Simulation summary

formula & symmetry & functional & result & experimental value \\
\hline
Ag2MgGeS4 & Pmn21 & r2SCAN+rVV10 & formation energy -0.64 eV/atom & - \\
RbAg3Te2 & C2/m & r²SCAN & atomic volume 29.0 Å³/atom & volume 28.47 Å³/atom (diffraction) \\
LaNiP & P6$_{3}$/mmc & r²SCAN & magnetic moment per atom 0.00 Bohr magnetons per atom & - \\
BaMn2O3 & Immm & r²SCAN & formation energy -2.25 eV/atom & - \\
GaOF & Pnma & G₀W₀@r2SCAN & calculated smallest vertical QP gap minus fundamental QP gap (G₀W₀ without e–h interaction) 0.00 eV & - \\
LaBi2O4Cl & P4/mmm & DD-r2SCANH with spin-orbit coupling & bandgap difference (lowest direct − fundamental, DD-r2SCANH) 0.56 eV & - \\
ZrSnO$_{3}$ & R$\bar{3}$ & HSE06+D3 & formation energy -2.54 eV/atom & - \\
BaTe2 & I4/mcm & AFQMC on cohesion (against r2SCAN) & AFQMC correction to the cohesive energy 0.00 eV/atom & - \\